cubic Ba2BiO6Ta (Fm-3m) by DFT-r2SCAN → theoretical min. direct gap 2.993 eV [experimental value: Ba2BiO6Ta (R-3): band gap 3.2 eV (film, 40 nm, optical absorption)]
GaAl3N2P2 (P3m1), -1.5% biaxial strain in the (11-20) plane by DFT-r2SCAN → lattice parameter a 3.472 Å, unit-cell parameter c 11.36 Å, calculated density 3.325 g/cc, ⟨d_NN⟩ 2.046 Å, shortest Al–neighbor distance in the first coordination shell 1.881 Å, largest Al–ligand distance in the first coordination shell 2.325 Å
Mg2CdI6 (C2/m) by HSE06+D3 → shortest Mg–neighbor distance in the first coordination shell 2.914 Å, largest Mg–ligand distance in the first coordination shell 2.926 Å
orthorhombic PoSZr (Pnma), uniaxially strained by +3% along [100], zero transverse strain by rVV10 → theoretical bandgap 0.00 eV
hexagonal lithium silver silicide (LiAgSi2) (P-6m2) by DFT-r2SCAN → cell volume per atom 31.8 A^3/atom
tetragonal tellurium disulfide (TeS2) (P4_12_12) by DFT-HSE06 → theoretical bandgap 1.83 eV
ScB2 (C2/m), on the lattice of ScC2 by DFT-PBEsol → average DOS within approximately ±0.2 eV of the Fermi level 0.417 states/eV per atom
tetragonal HNZr (P4_2/mmc) by DFT-r2SCAN → cell volume per atom 10.6 A^3/atom